Simulation summary

At the PBE0 level, YTlSnI6 [P312] (on the lattice of YTlGeI6) shows a calculated E<sub>g</sub>^dir of 4.078 eV.

According to M06-SX, Ag<sub>3</sub>AsO<sub>4</sub> [P-43n] has a calculated E<sub>g</sub>^dir of 1.685 eV. Experimentally, it has a band gap of 1.6 eV (powder).

At the ωB97X level, Ca<sub>2</sub>BaAs<sub>2</sub> [P-3m1] shows a calculated E<sub>g</sub>^dir of 6.516 eV.

According to LDA, ZnLiNaGeSe<sub>4</sub> [Pc] has a calculated E<sub>g</sub>^dir of 1.628 eV.

At the HSE06 level, Ba3SrAg4Se6 [Cm] (-1.5% biaxial strain in the (100) plane) shows a calculated E<sub>g</sub>^dir of 1.975 eV, a total energy per atom referenced to zero strain of 3.208 meV atom⁻¹ and an avg. in-plane stress (+ = tension) of -1.264 GPa.

According to TASK, ZnHg<sub>4</sub>S<sub>4</sub>Se [R3m] (same cell size and shape as Cd<sub>4</sub>ZnS<sub>4</sub>Se) has a calculated E<sub>g</sub>^dir of 0.655 eV.

At the HSE06+D3(BJ) level, SnTiS<sub>2</sub>Se<sub>2</sub> [P-3m1] shows a calculated E<sub>g</sub>^dir of 0.651 eV, a hole eff. mass (directional harmonic avg.) of 0.460 m_e, a modulus of rigidity (Hill average) of 28.16 GPa, a Young's modulus E in the Hill approximation of 69.94 GPa, a C<sub>11</sub> of 143.0 GPa and a C<sub>12</sub> of 33.43 GPa.

At the HSE06 level, Pb<sub>2</sub>Ge<sub>3</sub>S<sub>2</sub>Se<sub>3</sub> [R3m] (0.5 GPa) shows a calculated E<sub>g</sub>^dir of 0.656 eV.

At the HSE06 level, Mn<sub>2</sub>Sr<sub>2</sub>OTe<sub>2</sub>F<sub>2</sub> [I4/mmm] (-0.5% [110] uniaxial strain) shows a calculated E<sub>g</sub>^dir of 2.738 eV, a highest spin moment of any atom of 4.261 Bohr magnetons, a total energy per atom referenced to zero strain of 0.151 meV atom⁻¹ and a σ (uniaxial, tension positive) of -0.485 GPa.

At the mBEEF level, MgZn5O6 [P-3m1] (at 6 GPa) shows a calculated E<sub>g</sub>^dir of 2.105 eV.

At the LC-ωPBE level, LiNaK<sub>2</sub>Te<sub>2</sub> [P-4m2] shows a calculated E<sub>g</sub>^dir of 7.731 eV.

According to GW (G0W0@HSE06), SrScAgSe3 [Cmcm] has a calculated E<sub>g</sub>^dir of 2.519 eV.

According to PBE0, Ge<sub>5</sub>C<sub>3</sub> [I-42m] has a calculated E<sub>g</sub>^dir of 1.605 eV.

According to HSE06, PbCdSTe [P3m1] has a calculated E<sub>g</sub>^dir of 1.720 eV.

At the DD-RSH-CAM level, HgMg<sub>3</sub>S<sub>4</sub> [P-43m] (2 GPa) shows a calculated E<sub>g</sub>^dir of 3.690 eV.

At the optB88-vdW level, SrBa<sub>2</sub>SiCl<sub>2</sub> [Immm] shows a calculated E<sub>g</sub>^dir of 0.247 eV.

According to HSE06, BiK<sub>2</sub>CsF<sub>6</sub> [R3] has a calculated E<sub>g</sub>^dir of 6.266 eV.

At the optB88-vdW level, Mg<sub>2</sub>GeO<sub>4</sub> [Fd-3m] (6 GPa) shows a calculated E<sub>g</sub>^dir of 3.362 eV. As measured, Mg2GeO4 (spinel, Fd-3m) has an optical gap of 5.1 eV (film, spectroscopic ellipsometry).

According to revTPSS, Bi<sub>2</sub>Na<sub>3</sub>Rb<sub>2</sub>Cs [R-3m] has a calculated E<sub>g</sub>^dir of 0.211 eV.

According to HSE12, Zn2La2CuAgP4 [Cm] has a calculated E<sub>g</sub>^dir of 0.948 eV and a hole eff. mass (directional harmonic avg.) of 0.251 m_e.

At the PBEsol+D3(BJ) level, Sn<sub>2</sub>PbSrO<sub>6</sub> [R3] (+1.6% [0001] uniaxial strain) shows a calculated E<sub>g</sub>^dir of 2.642 eV.

According to HSE06, LiScRhP [F-43m] has a calculated E<sub>g</sub>^dir of 1.446 eV and a hole eff. mass (directional harmonic avg.) of 0.276 m_e.

According to PBE0-1/3, Be<sub>2</sub>MgAs<sub>2</sub> [P-3m1] has a calculated E<sub>g</sub>^dir of 4.343 eV.

According to r²SCAN-L, Al2NP [R3m] (remark: doubtful: the gap is so narrow that the bands may be crossed or inverted) has a calculated E<sub>g</sub>^dir of 0.023 eV.